In the lab, PbZrO3 (Amm2) shows a = 4.134, b = 5.89, c = 5.897 Å (diffraction, on the paper's own axes). In the lab, PbZrO3 (Pbam) shows a density of 8.3 g/cm³. Within DFT (PBE), PbZrO<sub>3</sub> (space group No. 38) is found to have a unit-cell parameter a of 4.163 Å, a cell parameter along the b axis of 5.924 Å, a c-axis lattice parameter of 6.082 Å, a ρ of 7.669 g/cm³ and a mean nearest-neighbour distance of 2.110 Å.

CrPt<sub>2</sub>CoO<sub>4</sub> (space group No. 12) (biaxially strained by +0.75% in the (001) plane) was studied in DFT (PBEsol), where its unit-cell parameter a equals 12.22 Å, its cell parameter along the b axis equals 2.877 Å, its c-axis lattice parameter equals 4.853 Å, its ρ equals 11.12 g/cm³, its mean nearest-neighbour distance equals 1.940 Å and its d<sub>min</sub>(O–first shell) equals 1.914 Å.

ordered PbHf<sub>0.5</sub>Ti<sub>0.5</sub>O<sub>3</sub> (space group No. 123) was studied in DFT (PBEsol), where its unit-cell parameter a equals 4.035 Å, its c-axis lattice parameter equals 7.984 Å, its ρ equals 9.410 g/cm³ and its mean nearest-neighbour distance equals 2.137 Å.

In experiments on TiSi (Pnma), a = 6.55, b = 3.64, c = 4.99 Å (published cell of synthetic TiSi, on the paper's own axes). In experiments on unstrained TiSi (orthorhombic, Pnma), the density is 4.34 g/cm³ (printed as specific gravity). Within DFT (r2SCAN), FeB-type TiSi (space group No. 62) (biaxially strained by +0.75% in the (001) plane) is found to have a unit-cell parameter a of 6.558 Å, a cell parameter along the b axis of 3.661 Å, a c-axis lattice parameter of 4.973 Å, a ρ of 4.225 g/cm³, a mean nearest-neighbour distance of 2.482 Å and a d<sub>min</sub>(Si–first shell) of 2.399 Å.

Dy<sub>3</sub>Fe<sub>6</sub>Sn<sub>2</sub> (space group No. 229) was studied in DFT (PBE), where its unit-cell parameter a equals 9.225 Å.

Within DFT (PBEsol), Mn<sub>4</sub>NiZn<sub>5</sub> (space group No. 65) is found to have a unit-cell parameter a of 4.124 Å, a cell parameter along the b axis of 20.59 Å, a c-axis lattice parameter of 2.921 Å, a ρ of 8.108 g/cm³, a mean nearest-neighbour distance of 2.504 Å and a d<sub>min</sub>(Mn–first shell) of 2.529 Å.

Hf<sub>3</sub>NbO<sub>8</sub> (space group No. 121) (uniaxial [001] strain of -1.5%) was studied in DFT (PBE), where its unit-cell parameter a equals 5.092 Å, its c-axis lattice parameter equals 10.27 Å, its ρ equals 9.432 g/cm³, its mean nearest-neighbour distance equals 2.047 Å, its d<sub>min</sub>(Nb–first shell) equals 1.996 Å and its d<sub>max</sub> from Nb to its first coordination shell equals 1.996 Å.

ordered Hf<sub>0.5</sub>Zr<sub>0.5</sub>Se<sub>2</sub> (space group No. 11) (uniaxial [100] strain of -2%) was studied in DFT (r2SCAN), where its unit-cell parameter a equals 7.200 Å, its cell parameter along the b axis equals 3.977 Å, its c-axis lattice parameter equals 10.05 Å, its ρ equals 6.995 g/cm³, its mean nearest-neighbour distance equals 2.681 Å and its d<sub>min</sub>(Se–first shell) equals 2.641 Å.

Pb2HfNbO6 (space group P4/mmm, No. 123) (biaxially strained by +1.2% in the (110) plane) was studied in DFT (PBEsol), where its unit-cell parameter a equals 5.774 Å, its c-axis lattice parameter equals 4.124 Å, its ρ equals 9.442 g/cm³, its mean nearest-neighbour distance equals 2.197 Å, its d<sub>min</sub>(Hf–first shell) equals 2.057 Å and its d<sub>max</sub> from Hf to its first coordination shell equals 2.092 Å.

Sc<sub>2</sub>Nb<sub>2</sub>AuCu (space group No. 8) was studied in DFT (PBEsol), where its unit-cell parameter a equals 11.13 Å, its cell parameter along the b axis equals 3.008 Å, its c-axis lattice parameter equals 6.531 Å, its ρ equals 8.371 g/cm³, its mean nearest-neighbour distance equals 2.712 Å and its lattice parameter β (conventional cell) equals 103.3 deg.

Within DFT (LDA), TiSi2O6 (space group C222) is found to have a unit-cell parameter a of 5.124 Å, a cell parameter along the b axis of 9.367 Å, a c-axis lattice parameter of 5.798 Å, a ρ of 2.387 g/cm³, a mean nearest-neighbour distance of 1.634 Å and a d<sub>min</sub>(O–first shell) of 1.609 Å.

ordered BaHg<sub>0.5</sub>Zn<sub>0.5</sub>O<sub>2</sub> (space group No. 123) (biaxially strained by -2% in the (001) plane) was studied in DFT (PBE), where its unit-cell parameter a equals 3.968 Å, its c-axis lattice parameter equals 9.538 Å, its ρ equals 6.686 g/cm³, its mean nearest-neighbour distance equals 2.180 Å, its d<sub>min</sub>(Hg–first shell) equals 2.015 Å and its d<sub>max</sub> from Hg to its first coordination shell equals 2.015 Å.

ordered Cs<sub>0.5</sub>Rb<sub>0.5</sub>GeCl<sub>3</sub> (space group No. 123) was studied in DFT (PBEsol), where its unit-cell parameter a equals 5.186 Å, its c-axis lattice parameter equals 10.43 Å, its ρ equals 3.412 g/cm³ and its mean nearest-neighbour distance equals 2.808 Å.

CrV<sub>4</sub>N<sub>5</sub> (space group No. 166) (at 8 GPa) was studied in DFT (PBEsol), where its unit-cell parameter a equals 2.873 Å, its c-axis lattice parameter equals 34.67 Å, its ρ equals 6.548 g/cm³, its mean nearest-neighbour distance equals 2.019 Å and its mean distance d<sub>avg</sub> of the 6 nearest atoms from the Cr site equals 2.004 Å.

Within DFT (PBEsol), zinc-blende GeC (space group F-43m) is found to have a unit-cell parameter a of 4.564 Å, a ρ of 5.914 g/cm³, a mean nearest-neighbour distance of 1.976 Å, a d<sub>min</sub>(Ge–first shell) of 1.976 Å and a d<sub>max</sub> from Ge to its first coordination shell of 1.976 Å.

Hg<sub>2</sub>ZnTe<sub>3</sub> (space group No. 44) (biaxially strained by +1.5% in the (010) plane) was studied in DFT (LDA), where its unit-cell parameter a equals 4.505 Å, its cell parameter along the b axis equals 13.14 Å, its c-axis lattice parameter equals 6.393 Å, its ρ equals 7.455 g/cm³, its mean nearest-neighbour distance equals 2.675 Å and its d<sub>min</sub>(Zn–first shell) equals 2.603 Å.